Simulation summary

We ran PET-MAD-S 1.6 (machine-learned potential) on ScInN2 [P-4m2] (+1.2% uniaxial strain along [001]) and found that its V/N is 15.2 Å3/atom.
When IrAsSe [P2_13] is calculated with PET-OMAD-S (machine-learned potential), the V/N is 17.5 Å3/atom.
In experiments on Li2PtGa (F-43m), the volume is 13.97 Å³/atom (diffraction). We ran PET-OMAD-S (machine-learned potential) on intermetallic Li2PtGa [F-43m] and found that its V/N is 13.4 Å3/atom.
When RbO3F [R3m] is calculated with DFT-r2SCAN, the V/N is 18.9 Å3/atom.
When VLaBN [P4/nmm] is calculated with DFT-r2SCAN (remark: doubtful), the V/N is 14.3 Å3/atom.
In the lab, Mg2SiO4 (Fd-3m) shows a volume of 9.36 Å³/atom (diffraction). We ran DFT-PBEsol on dimagnesium silicate [Fd-3m] and found that its V/N is 9.4 Å3/atom.
Experimentally, Sn (I41/amd) has a volume of 27.06 Å³/atom (298 K, diffraction). We ran rSCAN on bcc elemental tin and found that its V/N is 26.8 Å3/atom.
We ran PET-MAD-S 1.6 (machine-learned potential) on half-Heusler FeVSb (pressurized to 2 GPa) and found that its V/N is 15.7 Å3/atom.
When SrAlGeH [P3m1] (+1% biaxial strain in the (0001) plane) is calculated with DFT-PBEsol, the V/N is 19.0 Å3/atom.
When Ag (Fm-3m) is measured, the volume is 16.87 Å³/atom (diffraction). When fcc metallic silver is calculated with DFT-r2SCAN, the V/N is 17.3 Å3/atom.
We ran DFT (LDA) on BPSe4 [I-4] and found that its V/N is 21.4 Å3/atom.
We ran PET-OMat-S (machine-learned potential) on the hafnium zirconium titanium nitride Hf2ZrTiN4 [I4/mmm] and found that its V/N is 11.3 Å3/atom.